Calculated properties

| crystal | space group | case | functional | result | experimental value |
|---|---|---|---|---|---|
| V2O5 | Pmc21 | - | r²SCAN | volume per atom 13.6 Å3/atom | V2O5 (Pmmn): volume 12.65 Å³/atom (diffraction) |
| HgVAsO₆ | No. 143 | nonmagnetic calculation | r2SCAN+rVV10 | volume per atom 11.4 Å3/atom | - |
| monoclinic AlNbO4 | C2/m | - | r²SCAN | high-frequency dielectric constant 3.90 | - |
| GaSeBr | No. 62 | - | HSE06+D3 | calculated E_g (direct) 3.24 eV; theoretical density 4.76 g/cc; energy relative to competing phases -33 meV per atom | GaSeBr (phase not stated): density 3.96 g/cm³ |